Simulation summary

fluorite-type CoSi2, at 15 GPa; GFN1-xTB (tight binding); mean atomic volume 13 Å³ per atom [experiment: CoSi2 (Fm-3m) at ambient pressure: volume = 12.87 Å³/atom (diffraction)]
BiKS2 (R-3m); optB88-vdW; mean atomic volume 28 Å³ per atom [experiment: volume = 27.18 Å³/atom (293 K, diffraction)]
θ-TaN; MACE-MPA-0 (machine-learned potential); mean atomic volume 11 Å³ per atom [experiment: volume = 10.78 Å³/atom (diffraction)]
IrCu (P-3m1); PBE; mean atomic volume 14 Å³ per atom
Ge2Sn (I41/amd); PET-OMAD-S (machine-learned potential); mean atomic volume 27 Å³ per atom
Cr3Si (Pm-3n); LDA; mean atomic volume 11 Å³ per atom [experiment: volume = 11.81 Å³/atom (diffraction)]
ordered AlP0.5Sb0.5 (P-4m2); PBE; mean atomic volume 25 Å³ per atom
delafossite CuYO2 (R-3m); PBE+U; mean atomic volume 16 Å³ per atom
B2 OsZr; PET-OMAD-S (machine-learned potential); mean atomic volume 17 Å³ per atom [experiment: volume = 17.37 Å³/atom (diffraction)]
SnSi3 (P-4m2), -2.4% uniaxial strain along [100]; TPSS; mean atomic volume 23 Å³ per atom
VTaCN (P-6m2); WC; mean atomic volume 12 Å³ per atom
InYN2 (P3m1); PBEsol; mean atomic volume 16 Å³ per atom
double perovskite InAgCs2Br6 (Fm-3m); WC; mean atomic volume 33 Å³ per atom
zinc-blende InP (F-43m); PBE+D3(BJ); mean atomic volume 26 Å³ per atom [experiment: volume = 25.03 Å³/atom (diffraction)]
ZnSiN2 (R-3m), -0.8% biaxial strain in the (0001) plane; PBEsol; mean atomic volume 8 Å³ per atom
GeSiC2 (P-6m2), -1% uniaxial strain along [1-100]; PET-OMat-S+D3(BJ) (machine-learned potential); mean atomic volume 14 Å³ per atom
TiPtSi (F-43m); revTPSS; mean atomic volume 17 Å³ per atom
PbZnSe2 (P-4m2); LDA; mean atomic volume 28 Å³ per atom
rock-salt LiH, at 10 GPa; PBE; mean atomic volume 7 Å³ per atom [experiment: LiH (Fm-3m) at ambient pressure: volume = 8.45 Å³/atom (diffraction)]
altaite (PbTe); PBEsol; mean atomic volume 33 Å³ per atom [experiment: volume = 29.18 Å³/atom (diffraction)]
Sr2PI (R-3m); PET-OMAD-S (machine-learned potential); mean atomic volume 33 Å³ per atom
rock-salt TiC; PBEsol; mean atomic volume 10 Å³ per atom [experiment: volume = 10.13 Å³/atom (diffraction)]
AgNi2Sn (Fm-3m); MACE-MPA-0 (machine-learned potential); mean atomic volume 15 Å³ per atom
PbCdS2 (P-4m2); PBEsol; mean atomic volume 29 Å³ per atom
alpha-MgLiN (F-43m); LDA; mean atomic volume 10 Å³ per atom
rock-salt PbSe, at 4 GPa; PBE; mean atomic volume 28 Å³ per atom [experiment: PbSe (Fm-3m) at ambient pressure: volume = 28.71 Å³/atom (diffraction)]
calcite CaCO3 (R-3c); PET-OMat-S (machine-learned potential); mean atomic volume 13 Å³ per atom [experiment: volume = 12.29 Å³/atom (298 K, diffraction)]
Ni2GeSi (Pmm2); MACE-MPA-0 (machine-learned potential) (remark: doubtful); mean atomic volume 12 Å³ per atom
wurtzite BP (P63mc), +1% uniaxial strain along [0001]; RPBE; mean atomic volume 12 Å³ per atom [experiment: unstrained BP (F-43m): volume = 11.68 Å³/atom (diffraction)]
Hf4SiGe3S4 (I-42m); PBEsol; mean atomic volume 17 Å³ per atom
Ca2ZnN2 (I4/mmm); PET-OMAD-S (machine-learned potential); mean atomic volume 16 Å³ per atom [experiment: volume = 16.26 Å³/atom (diffraction)]
fcc Au, at 6 GPa; MS2; mean atomic volume 16 Å³ per atom [experiment: Au (Fm-3m) at ambient pressure: volume = 16.96 Å³/atom (diffraction)]